Calculated properties

Crystal, Space group, Case, experiment, Method, Remark, Result
davemaoite (CaSiO3), Pm-3m, under uniaxial strain of -4.5% in the [001] direction, -, TASK, -, "calculated direct gap Eg,dir 7.327 eV"
Na2TlNbO4, I-42m, "biaxial ε∥ = +2%, (110) plane", -, DD-RSH-CAM, -, "calculated direct gap Eg,dir 5.862 eV"
Li2MoTe4, I-42m, -, -, rev-vdW-DF2, without LO-TO splitting, maximum zone-center phonon frequency (no LO-TO splitting) 370 cm^-1
PtPdSe3S, Cm, -, -, r2SCAN+D3(BJ), -, average volume per atom 21.6 A^3/atom
Sc3PtNi2, P4/mmm, -, -, HSE06, -, min. optical phonon freq. at Γ (imag. as negative) 77.62 cm^-1
CaCr2In4, I4/mmm, -, -, PBEsol, not the ground state, polycrystalline transverse sound velocity 2.111 km s⁻¹; θD^el 253.6 K
CuFeCoSnGe, Pmma, "spiral magnetic structure, 90° turn angle", -, LDA, -, maximum local spin moment 0.000 μB
YTa7O19, P-6c2, "(0001) biaxial strain, ε∥ = +1.5%, ε⊥ = 0", -, r2SCAN, -, min. optical phonon freq. at Γ (imag. as negative) 41.42 cm^-1; average electronic part of the relative permittivity 5.077; polarization-averaged long-wavelength refractive index 2.253; optical anisotropy Δn (ne − no) 0.040
In4Cd3, R-3m, at 3 GPa, -, r2SCAN, "doubtful: the k-mesh, or the interpolation on it, may be too coarse", lattice constant a 5.074 Å; lattice constant c 22.24 Å; shortest Cd–X distance (X in the first shell) 3.094 Å; maximum distance from Cd to its first-shell neighbors 3.652 Å
orthorhombic SiS2, Ibam, under uniaxial strain of -1% in the [001] direction, -, LC-ωPBE, -, "calculated direct gap Eg,dir 9.749 eV"
fcc Ir, Fm-3m, under +4.5% shear between [110] and [001], "unstrained Ir (Fm-3m): band gap 0 eV (a metal, no gap)", HSE12s, -, calculated band gap Eg 0.00 eV
cadmium dolomite (MgCdC2O6), -, -, -, r2SCAN, -, calculated band gap Eg 4.37 eV
Sn3Br2I4, P-3m1, 6 GPa, -, r2SCAN+rVV10, -, lattice constant a 4.120 Å; lattice constant c 19.37 Å; ρ 5.970 g/cm3; mean NN distance 3.001 Å; shortest Br–X distance (X in the first shell) 2.903 Å; maximum distance from Br to its first-shell neighbors 2.903 Å
Ba2HfOS3, Immm, "biaxial ε∥ = +0.5%, (001) plane", -, vdW-DF-cx, -, average volume per atom 24.0 A^3/atom
HfZrMo4O16, C2, "biaxial ε∥ = -0.5%, (001) plane", -, r2SCAN, -, median optical transition energy 7.026 eV; ΔE vs. the undeformed cell 0.548 meV per atom; mean in-plane normal stress in the tension-positive convention -1.064 GPa
ordered Ge1.5Si1.5N4, R3, "biaxial ε∥ = -0.75%, (0001) plane", -, GW (G₀W₀@r2SCAN), -, "calculated direct gap Eg,dir 5.250 eV"
YbCo2Ga2, I4/mmm, "biaxial ε∥ = -1%, (001) plane", -, MN12-SX, -, density of electronic states g(E) within roughly 0.2 eV on either side of the Fermi level 0.481 states/eV per atom
TiWCo5Pt, Pmm2, -, -, PBEsol, -, enthalpy of formation -0.30 eV/atom
BaTi2AlO6, Cm, -, -, HSE06, -, calculated band gap Eg 1.75 eV
Y3InN2, P6_3/mmc, -, -, revTPSS, -, calculated band gap Eg 0.00 eV
In2Ga3As2Sb3, R3m, "(0001) biaxial strain, ε∥ = +1.6%, ε⊥ = 0", -, r2SCAN, -, ΔE vs. the undeformed cell 5.578 meV per atom; mean in-plane normal stress in the tension-positive convention 1.936 GPa
Ti3N, P6_322, -, -, GFN1-xTB (tight binding), -, min. optical phonon freq. at Γ (imag. as negative) 163.4 cm^-1
CoPd2AuIn2, P-4m2, -, -, PBEsol, -, density of electronic states g(E) within roughly 0.2 eV on either side of the Fermi level 0.948 states/eV per atom; spin polarisation in the vicinity of the Fermi level -71.40 %; maximum local spin moment 1.362 μB
CaCo5, P6/mmm, -, -, SevenNet-l3i5 (machine-learned potential), -, elastic stiffness constant C44 44.03 GPa; Poisson's ratio (Hill) 0.358; longitudinal sound velocity vl (polycrystalline) 5.074 km s⁻¹; polycrystalline transverse sound velocity 2.385 km s⁻¹; θD^el 331.6 K
NaNi2In2, C2/m, -, -, PBEsol, -, mean Na-site bond distance (CN = 6) 3.075 Å
In4Al3P5As2, R3m, at 4 GPa, -, r2SCAN, -, average volume per atom 22.9 A^3/atom
Ag4ZrTe4, I-42m, -, -, HSE06, -, calculated band gap Eg 2.20 eV
Ca4AsSe2Cl, I4/mmm, -, -, SCAN+rVV10, -, enthalpy of formation -2.11 eV/atom
TiSi2-type TiGe2, -, under uniaxial strain of +3% in the [100] direction, unstrained TiGe2 (Fddd): volume 15.97 Å³/atom (diffraction), HISS+SOC, -, average volume per atom 15.8 A^3/atom
CaCuAs, P6_3/mmc, -, -, LDA, -, density of electronic states g(E) within roughly 0.2 eV on either side of the Fermi level 0.110 states/eV per atom
alpha-cristobalite GeO2, P41212, -, -, PBEsol+D3(BJ), -, hole effective mass (harmonic mean over directions) 2.441 mₑ
Co7Ni2Cu, P3m1, under uniaxial strain of -3.6% in the [0001] direction, -, r2SCAN, -, average volume per atom 10.5 A^3/atom